Computed values

Crystal  Symmetry  observed  Theory  Remark  Result
monoclinic ordered Hf1.5Zr0.5N  C2/m, No. 12  -  r2SCAN  -  C46 -6.9 GPa
Cs2H6TeO6Cl2  P21/c  -  r2SCAN  -  C46 2.6 GPa
monoclinic ordered ZrSe1.5S1.5  Pm, No. 6  -  r2SCAN+rVV10  -  C44 17.1 GPa; C55 7.1 GPa; C66 30.9 GPa; C15 0.3 GPa; C25 1.3 GPa; C35 2.6 GPa
monoclinic CrRbP2Se3S4  C2, No. 5  -  r2SCAN+rVV10  -  C44 4.0 GPa; C55 9.3 GPa; C66 22.8 GPa; C15 3.6 GPa; C25 -2.4 GPa; C35 0.7 GPa
InGeTe3  P21/m  -  r2SCAN+rVV10  elastically unstable  C46 -4.4 GPa
Mn3CrO6  P1  -  r2SCAN+U  -  C24 23.0 GPa; C25 -7.9 GPa; C26 1.9 GPa; C34 26.5 GPa; C35 -8.9 GPa; C36 1.9 GPa
tetragonal Ga3Ba2Ge5  P-4m2, No. 115  -  r2SCAN  -  C11 88.8 GPa; C12 58.3 GPa; C13 24.1 GPa; C33 102 GPa; C44 30.2 GPa; C66 21.6 GPa
tetragonal SnZnMg6  P4/mmm, No. 123  -  r2SCAN  -  C11 77.3 GPa; C12 30.4 GPa; C13 32.8 GPa; C33 74.1 GPa; C44 25.3 GPa; C66 26.3 GPa
cubic ZnIrHfMg  F-43m, No. 216  -  r2SCAN  -  C11 183 GPa; C12 126 GPa; C44 85.1 GPa
triclinic NbSbO4  P-1, No. 2  -  r2SCAN  -  C11 158 GPa; C12 25.4 GPa; C13 53.9 GPa; C22 147 GPa; C23 32.5 GPa; C33 77.8 GPa
rhombohedral InCuNiSr  R3m, No. 160  -  r2SCAN  -  C11 134 GPa; C12 68.9 GPa; C13 18.5 GPa; C33 78.6 GPa; C44 13.7 GPa; C14 -2.0 GPa
Sr8MgIn2  Immm  -  r2SCAN  -  C44 11.7 GPa; C55 17.1 GPa; C66 14.5 GPa
rhombohedral ZnAuPd2Sc4  R-3m, No. 166  -  r2SCAN  -  C11 165 GPa; C12 85.6 GPa; C13 78.1 GPa; C33 161 GPa; C44 34.7 GPa; C14 -8.8 GPa
monoclinic AuS  C2/m, No. 12  -  r2SCAN+rVV10  -  C46 2.2 GPa
monoclinic Au2Ba4O  P21/m, No. 11  -  r2SCAN  elastically unstable  C44 9.3 GPa; C55 13.8 GPa; C66 -1.1 GPa; C15 -6.0 GPa; C25 -0.9 GPa; C35 0.5 GPa
monoclinic FeCoS4  P2/m, No. 10  -  r2SCAN  -  C46 11.7 GPa
KNbF6  P42/mcm  -  r2SCAN  -  C11 31.2 GPa; C12 21.2 GPa; C13 16.3 GPa; C33 29.2 GPa; C44 1.2 GPa; C66 9.9 GPa
hexagonal Al3TiC3  P63/mmc, No. 194  -  r2SCAN  -  C11 399 GPa; C12 136 GPa; C13 87.9 GPa; C33 333 GPa; C44 166 GPa
zinc-blende CuCl  F-43m  C11 45.4 GPa (single crystal, 300 K), C12 36.3 GPa (cubic, single crystal, 298 K), C44 15.7 GPa (cubic ZnS structure)  r2SCAN  -  C11 64.0 GPa; C12 53.3 GPa; C44 13.4 GPa
orthorhombic WCrN2  Amm2, No. 38  -  r2SCAN  -  C44 155 GPa; C55 24.1 GPa; C66 235 GPa
Au8Zn2Ga  C2/m  -  r2SCAN  -  C11 168 GPa; C12 117 GPa; C13 101 GPa; C22 160 GPa; C23 127 GPa; C33 132 GPa
monoclinic C8H8FNO  Cc, No. 9  -  r2SCAN+rVV10  -  C11 16.5 GPa; C12 14.9 GPa; C13 5.8 GPa; C22 21.5 GPa; C23 5.9 GPa; C33 33.3 GPa
cubic ZnIr2Zr  Fm-3m, No. 225  -  r2SCAN  -  C11 298 GPa; C12 182 GPa; C44 115 GPa
orthorhombic IrNiFeV  Pmmm, No. 47  -  r2SCAN  -  C11 316 GPa; C12 177 GPa; C13 168 GPa; C22 364 GPa; C23 166 GPa; C33 298 GPa
monoclinic NbTi2Te6  C2/m, No. 12  -  r2SCAN+rVV10  -  C46 10.7 GPa
triclinic NbY3O7  P-1, No. 2  -  r2SCAN  -  C44 81.4 GPa; C55 92.4 GPa; C66 90.8 GPa; C14 5.3 GPa; C15 -4.3 GPa; C16 1.8 GPa
triclinic As2Se2S  P-1, No. 2  -  r2SCAN+rVV10  -  C24 1.3 GPa; C25 0.5 GPa; C26 -0.1 GPa; C34 -1.8 GPa; C35 0.8 GPa; C36 -1.0 GPa
tetragonal Al5Ti2Zr  I4/mmm, No. 139  -  r2SCAN  -  C11 202 GPa; C12 80.7 GPa; C13 65.2 GPa; C33 212 GPa; C44 106 GPa; C66 92.0 GPa
monoclinic Mo3ZrNa2O12  C2/c, No. 15  -  r2SCAN  -  C46 -5.9 GPa
tetragonal CuPdLa6  I4/mmm, No. 139  -  r2SCAN  -  C11 57.3 GPa; C12 31.2 GPa; C13 27.3 GPa; C33 51.6 GPa; C44 18.9 GPa; C66 24.2 GPa
orthorhombic Co2SeO3F2  Pnma, No. 62  -  r2SCAN+U  -  C44 39.6 GPa; C55 38.4 GPa; C66 46.2 GPa
orthorhombic Ir2YB2  Fddd, No. 70  -  r2SCAN  -  C44 44.9 GPa; C55 102 GPa; C66 76.5 GPa